Calculated properties

crystal & space group & case & theory & remark & result & experiment \\
\hline
orthorhombic nickel orthoborate & Pnnm & - & DFT-LDA & in its own antiferromagnetic order & total magnetic moment per atom 0.00 μB per atom & - \\
tetragonal Na$_2$MnGe$_2$Se$_6$ & I4/mcm & - & PBE+U & in its own antiferromagnetic order & total magnetic moment per atom 0.00 μB per atom & - \\
zinc-blende HgSe & F-43m & - & r²SCAN0 & - & computed energy gap 0.53 eV & band gap = 0.0 eV (zero-gap material) \\
zinc-blende ZnS & - & - & r²SCANh & - & T$_D$ 364 K & Debye temperature = 310 K (sphalerite) \\
B2 RhAl & Pm-3m & - & PBE+D3 & - & cell parameter a 2.968 Å & a = 2.98 Å (CsCl type) \\
rock-salt BaSe & Fm-3m & - & PBE+D3 & - & atomic volume 35.6 Å3/atom & volume = 35.94 Å³/atom (diffraction) \\
benitoite (BaTiSi$_3$O$_9$) & - & - & r²SCAN+D3 & - & cell parameter a 6.632 Å; length of lattice vector c 9.775 Å & a = 6.643, c = 9.757 Å (benitoite) \\
tetragonal trimanganese tetraoxide & I4$_1$/amd & - & DFT (PBE) & - & maximum phonon frequency at Γ with the non-analytical term correction 614 cm-1 & - \\
cubic rubidium tetrahydroborate & F$\bar{4}$3m & - & revTPSS & - & cell parameter a 6.975 Å & - \\
gray As & R-3m & - & rev-vdW-DF2, Reuss's bound, as under hydrostatic pressure & - & bulk elastic modulus 37 GPa & bulk modulus = 41.2 GPa (single crystal, single-crystal X-ray diffraction in helium at room temperature) \\
orthorhombic TlTaS$_3$ & Pnma & - & OFR2 & - & formation energy per atom -0.88 eV/atom & - \\
orthorhombic barium magnesium fluoride & Cmc2$_1$ & - & r²SCANh & - & formation energy per atom -4.06 eV/atom & - \\
Cd2SiO4 & Fddd & - & revPBE+D3 & - & C$_{33}$ 261 GPa; C$_{44}$ 20.7 GPa; C$_{66}$ 38.2 GPa & - \\
cubic cobalt disulfide & Pa$\bar{3}$ & - & r²SCAN, at 300 K with vibrations & - & atomic volume 14.2 Å3/atom & volume = 14.16 Å³/atom (295 K, diffraction) \\
orthorhombic CsSc(SeO$_3$)$_2$ & Pnma & - & DFT (PBE) & - & atomic volume 18.5 Å3/atom & volume = 17.12 Å³/atom (298 K, diffraction) \\
cochromite (cobalt chromite) & - & - & LAK & - & μ$_{spin}$(Co) 2.48 μB; μ$_{spin}$(Cr) 2.47 μB & - \\
ZnAl2O4 spinel & Fd-3m & on the r2SCAN structure & r²SCAN with independent particles and HSE06's gap & - & clamped-ion dielectric permittivity ε(∞) 3.02 & - \\
pyrite-type manganese ditelluride & - & - & B3LYP & - & formation energy per atom -0.47 eV/atom & formation enthalpy = -124.7 kJ/mol, or -0.4308 eV/atom (powder, 298 K, EMF with liquid electrolyte) \\
Cs2AgVS4 & Fddd & on the r2SCAN+rVV10 structure & HSE06 with spin-orbit coupling & - & computed E$_g$ (direct) 2.59 eV & - \\
antifluorite magnesium plumbide & - & - & B3LYP & - & modulus of elasticity in shear (isotropic) 29.6 GPa; polycrystalline elastic modulus E 70.8 GPa; isotropic transverse contraction ratio 0.194; C$_{11}$ 74.7 GPa; C$_{12}$ 20.5 GPa; C$_{13}$ 20.5 GPa & shear modulus = 28.4 GPa (Voigt average from measured stiffnesses), Young's modulus = 68.2 GPa, Poisson's ratio = 0.21, C11 = 71.7 GPa, C12 = 22.1 GPa \\
rutile ruthenium(IV) oxide & - & - & rev-vdW-DF2 & - & total magnetic moment per atom 0.00 μB per atom & - \\
wurtzite-stannite Li$_2$CdGeS$_4$ & - & - & HSE06 hybrid DFT & - & computed energy gap 3.49 eV & optical gap = 3.1 eV (diffuse-reflectance spectroscopy) \\
RbH2PO4 & I-42d & - & HSE06 hybrid DFT & - & computed E$_g$ (direct) 7.20 eV & - \\
Heusler Rh2CuSn & Fm-3m & - & HSE06 hybrid DFT & - & formation energy per atom -0.54 eV/atom & - \\
KF & Fm-3m & - & PET-MAD (a learned potential that was trained on r²SCAN), at its own relaxed structure and not DFT's & - & formation energy per atom -2.96 eV/atom & formation enthalpy = -567 kJ/mol (298.15 K, National Bureau of Standards evaluated thermochemical data) \\
EuZn2P2 & P-3m1 & - & vdW-DF3-opt2 & - & total magnetic moment per atom 1.40 μB per atom & saturation moment per atom = 1.36 μB (trigonal CaAl2Si2-type, single crystal, 2 K, SQUID magnetisation isotherm) \\
orthorhombic lithium perchlorate & Pnma & - & optB86b-vdW & - & formation energy per atom -0.66 eV/atom & formation enthalpy = -384 kJ/mol, or -0.6633 eV/atom (orthorhombic, 298 K) \\
β-iron monoboride & - & - & BLYP & - & bulk elastic modulus 252 GPa & bulk modulus = 248 GPa (powder, X-ray diffraction in a diamond anvil cell to 24 GPa) \\
natisite-type Li$_2$TiGeO$_5$ & - & - & r²SCAN+D4 & - & atomic volume 10.6 Å3/atom & - \\
BIBO (BiBO) & - & - & rev-vdW-DF2 & - & atomic volume 11.3 Å3/atom & volume = 11.13 Å³/atom (diffraction) \\
AuBe5-type ZrNi$_5$ & - & - & vdW-DF-cx & - & μ$_{spin}$(Zr) 0.00 μB; μ$_{spin}$(Ni) 0.00 μB & - \\
WCl6 & R-3 & - & BEEF-vdW & - & cell parameter a 6.459 Å; length of lattice vector c 17.604 Å & a = 6.088, c = 16.68 Å (α) \\